[HSE06 hybrid DFT] CoNi2TeO6 (space group R3, #146): largest spin moment on one atom = 2.697 μB
[DFT (PBEsol)] simple cubic elemental antimony: lattice constant a = 3.063 Å, density = 7.033 g/cm³, mean distance to the nearest neighbour = 3.063 Å; vs observed: a = 3.16 Å (diffraction); Sb (hexagonal, R-3m): density = 6.69 g/cm³ (293 K)
[DFT-LDA] TiSi2O6 (space group C2, #5): volume = 13 Å³ per atom
[revPBE+D3(BJ)] hexagonal lanthanum trichloride (space group P63/m, #176), +2.4% biaxial strain in the (0001) plane: energy relative to the unstrained cell = 3.741 meV/atom, mean in-plane stress, positive in tension = 0.934 GPa
[DFT (PBE)] Ru5Rh (space group P-3m1, #164), -1.2% biaxial strain in the (0001) plane: energy relative to the unstrained cell = 8.401 meV/atom, mean in-plane stress, positive in tension = -8.042 GPa, density of states within about 0.4 eV of the Fermi level = 0.929 states/eV per atom
[RPBE] BiVSi2S2 (space group P4mm): magnetic moment = 0.2 μB per atom
[DFT (PBE)] AgCuO (space group Cmme, #67): formation energy = -0.3 eV per atom
[DFT (PBE)] molybdic anhydride (MoO3), 2D form, +1% biaxial strain in its plane: energy relative to the unstrained cell = 1.014 meV/atom, mean in-plane stress, positive in tension = 1.231 N/m
[PBE+D3] elemental selenium (Se) (space group P3121, #152): elastic constant C33 = 87.11 GPa, elastic constant C44 = 25.88 GPa, Poisson's ratio (Hill average) = 0.214; vs observed: C33 = 74.1 GPa (hexagonal, single crystal, 300 K), C44 = 14.9 GPa (hexagonal, single crystal, 300 K), Poisson's ratio = 0.27 (from measured elastic constants, ultrasonic)
[PET-MAD-S 1.6 (machine-learned potential)] Sc3In2N5 (space group I4/mmm), +1% biaxial strain in the (001) plane: energy relative to the unstrained cell = 2.542 meV/atom, mean in-plane stress, positive in tension = 3.358 GPa
[rVV10] TiS2 (space group P63/mmc), -1.5% uniaxial strain along [0001], other dimensions held (remark: without LO-TO splitting): highest zone-center phonon = 372 cm⁻¹
[r2SCAN meta-GGA] Sn2SiGe3 (space group Cm, #8): volume = 26 Å³ per atom
[DFT (PBEsol)] Sn3SiC2 (space group P3m1, #156), at 3 GPa: volume = 18 Å³ per atom
[DFT (PBE)] Ga3AlO6 (space group R3, #146): calculated smallest direct gap = 3.165 eV; vs observed: Al0.5Ga1.5O3 (alloy, monoclinic beta, C2/m): band gap = 5.15 eV (film, XPS energy loss onset)
[DFT (PBE)] HfTiN2 (space group P4/mmm, #123), +3% biaxial strain in the (001) plane: density of states within about 0.2 eV of the Fermi level = 0.448 states/eV per atom, mean Fermi velocity = 6.833 10⁵ m/s, mean in-plane stress, positive in tension = 15.39 GPa
[PET-OMat-S (machine-learned potential)] ThCr2Si2 (space group I4/mmm), +3% biaxial strain in the (001) plane: energy relative to the unstrained cell = 12.55 meV/atom, mean in-plane stress, positive in tension = 3.901 GPa
[DFT (PBEsol)] delta′-niobium(III) nitride, +0.8% uniaxial strain along [1-100]: volume = 11 Å³ per atom; vs observed: unstrained NbN (P63/mmc): volume = 10.55 Å³/atom (diffraction)
[DFT (PBE)] WHfO4 (space group Cmmm, #65): density of states within about 0.2 eV of the Fermi level = 0.758 states/eV per atom
[DFT (PBE)] CrFeGa2 (space group P4/mmm, #123): density of states within about 0.4 eV of the Fermi level = 0.743 states/eV per atom, largest spin moment on one atom = 2.723 μB
[PET-OMAD-S (machine-learned potential)] MgAuSn (space group F-43m), on the lattice of MgCuSn: longitudinal speed of sound in a polycrystal = 4.335 km/s, transverse speed of sound in a polycrystal = 1.978 km/s, elastic Debye temperature = 247.2 K
[r2SCAN meta-GGA] LaLuTaNbO8 (space group P2): volume = 13 Å³ per atom
[DFT-LDA] Pt3Ni2Ge2Si3 (space group Cmmm, #65) (remark: doubtful: it includes the strain energy of another functional's geometry): formation energy = -0.3 eV per atom
[PET-MAD-S 1.6 (machine-learned potential)] PtHgIn (space group P3m1, #156), P3m1 order with 67% unlike pairs: elastic constant C44 = 14.53 GPa, Poisson's ratio (Hill average) = 0.429, longitudinal speed of sound in a polycrystal = 2.967 km/s, transverse speed of sound in a polycrystal = 1.043 km/s, elastic Debye temperature = 125.5 K
[r2SCAN meta-GGA] Y2CdP2Br2 (space group R3m, #160), -0.75% biaxial strain in the (0001) plane: calculated smallest direct gap = 0.813 eV